r2SCANh run on Heusler Pd2ZrIn finished: a = 6.568 Å; vs experimental value: a = 6.553 Å (polycrystal, powder X-ray diffraction)
revPBE+D3 run on Cs3As [P63cm] finished: calculated Eg^dir = 0.20 eV